DFT results

RbV2OTe2 [P4/mmm] | r2SCAN+rVV10 | V/N 23.2 Å³/atom
SrAlBO4 [I-4] | r2SCAN | V/N 12.2 Å³/atom
rubidium metatitanate [Cmcm], spin polarization neglected | r2SCAN | V/N 20.9 Å³/atom
CoMo(OH)6 [P21] | r2SCAN+U+rVV10 | V/N 8.4 Å³/atom
La2ZnSi3 [P-6m2] | r2SCAN | V/N 21.9 Å³/atom
BaHg2Pb2 [I4/mmm] | r2SCAN | V/N 32.7 Å³/atom
LiBiTe2 [R-3m] | r2SCAN+rVV10 | V/N 29.3 Å³/atom
KZn4P3 [R-3m] | r2SCAN+rVV10 | V/N 19.6 Å³/atom [experiment: volume = 20.19 Å³/atom (200 K, diffraction)]
MgMnGe [P-62m] | r2SCAN | V/N 17.3 Å³/atom [experiment: MgMnGe (P4/nmm): volume = 17.14 Å³/atom (diffraction)]
ZrAuGa [P-6m2] | PBE | V/N 18.8 Å³/atom
Ba4CaHgBi4 [I222] | PBEsol | V/N 39.8 Å³/atom
La3AlC [Pm-3m] | PBE | V/N 28.2 Å³/atom
NaAgP2S6 [C2] | HSE06 | V/N 25.9 Å³/atom
LuYCl6 [Amm2] | r2SCAN | V/N 24.6 Å³/atom
K2ZrSiO5 [Pnma] | r2SCAN | V/N 13.9 Å³/atom
NaTaS3 [C2/m] | r2SCAN | V/N 22.8 Å³/atom
Cs2Os2O9 [Cm] | r2SCAN | V/N 24.4 Å³/atom
iron tetrapolyvanadate [C2/m] | r2SCAN+U | V/N 21.4 Å³/atom [experiment: Fe2V4O13 (P21/c): volume = 14.66 Å³/atom (diffraction)]
KEuAlNbO6 [P1] | r2SCAN | V/N 11.5 Å³/atom
TiTaN3 [Pnma] | r2SCAN | V/N 10.7 Å³/atom
Ho6Bi2ON [Fm-3m] | r2SCAN | V/N 21.6 Å³/atom
RhIn3 [P42/mnm] | r2SCAN | V/N 22.2 Å³/atom
Hg2MnTe3 [P3m1] | r2SCAN+rVV10 | V/N 33.4 Å³/atom
lithium nickel dioxide [C2/m] | r2SCAN | V/N 8.3 Å³/atom
rhombohedral aluminium trifluoride | r2SCAN | V/N 10.7 Å³/atom [experiment: volume = 10.90 Å³/atom (diffraction)]
Rb2HgBr4 [P21] | r2SCAN+rVV10 | V/N 36.7 Å³/atom
cadmium dibromide [P63mc] | r2SCAN+D4 | V/N 29.3 Å³/atom
YRhIr [Imma] | r2SCAN | V/N 17.7 Å³/atom
HfTi4Nb2Ga2 [I4/mmm] | r2SCAN | V/N 17.3 Å³/atom
Pd3Br2Cl4 [C2/m] | r2SCAN+rVV10 | V/N 24.3 Å³/atom
CsBa3GeCl3 [Pmmm] | HSEsol | V/N 36.7 Å³/atom
cubic caesium potassium antimonide | r2SCAN+rVV10 | V/N 39.0 Å³/atom